## MgHgGe$_{2}$As$_{4}$ (I$\bar{4}$), +1.2% [001] uniaxial strain
DFT-r2SCAN results
V/N: 25 Å³/atom

## Cd$_{5}$S$_{3}$Se$_{2}$ (I$\bar{4}$m2), -1% [001] uniaxial strain
DFT-PBEsol results
V/N: 26 Å³/atom

## ZrNbMo (I4mm)
DFT-PBEsol results
V/N: 18 Å³/atom

## Sr$_{3}$Ca$_{3}$SnS$_{8}$ (R$\bar{3}$m)
DFT-PBEsol results
V/N: 26 Å³/atom

## Mg$_{3}$NbSbO$_{8}$ (R3m)
r2SCAN+D3(BJ) results
V/N: 12 Å³/atom

## GaB$_{2}$NAs$_{2}$ (P3m1)
WC results
V/N: 13 Å³/atom

## CoPt$_{2}$Ni (P2/m)
DFT-HSE06 results
V/N: 14 Å³/atom

## Sn2Ge2Se3Te (Pm)
rev-vdW-DF2 results
V/N: 28 Å³/atom

## AgSnSb (F$\bar{4}$3m), +0.75% [001] uniaxial strain
vdW-DF2 results
V/N: 31 Å³/atom

## AgCuBi$_{2}$S$_{2}$Te$_{2}$ (C2)
DFT (LDA) results
V/N: 28 Å³/atom

## Sc$_{2}$Cd (P6$_{3}$/mmc)
HSE12+SOC results
V/N: 23 Å³/atom

## SnZr$_{2}$S$_{3}$Se$_{3}$ (P3m1)
DFT (LDA) results
V/N: 22 Å³/atom

## V$_{2}$Mn$_{3}$Al (Cmmm), +0.8% [100] uniaxial strain
DFT-PBEsol results
remark: doubtful
V/N: 12 Å³/atom

## Mg$_{2}$CdZn$_{2}$O$_{5}$ (R3m)
DFT-HSE06 results
V/N: 13 Å³/atom

## KBrF$_{2}$ (R$\bar{3}$m)
DFT-PBEsol results
V/N: 24 Å³/atom

## BaZnTe2O7 (Ama2), at 7.5 GPa
DFT-PBEsol results
V/N: 13 Å³/atom
measured: BaZnTe2O7 (Ama2) at ambient pressure: volume = 14.12 Å³/atom (296 K, diffraction)

## Cd$_{2}$Hg$_{3}$S$_{5}$ (R3m)
PBE0+SOC results
V/N: 26 Å³/atom

## CaRu2SiP (I4mm)
revTPSS results
V/N: 16 Å³/atom

## Sn$_{2}$PtS$_{3}$Se$_{3}$ (P3m1), -1.2% [0001] uniaxial strain
rVV10 results
V/N: 23 Å³/atom

## La2Zr2O5Te2 (I4/mmm), at 12 GPa
DFT-HSE06 results
V/N: 18 Å³/atom

## Zr$_{3}$GaC (Pm$\bar{3}$m)
DFT (LDA) results
V/N: 17 Å³/atom

## TaGaAs (P4/nmm)
DFT-r2SCAN results
V/N: 17 Å³/atom

## AuCu$_{2}$SbS$_{4}$ (I$\bar{4}$2m), +1% [001] uniaxial strain
DFT-HSE06 results
V/N: 21 Å³/atom

## Pb$_{2}$SnZnS$_{4}$ (Pm)
MS2 results
V/N: 27 Å³/atom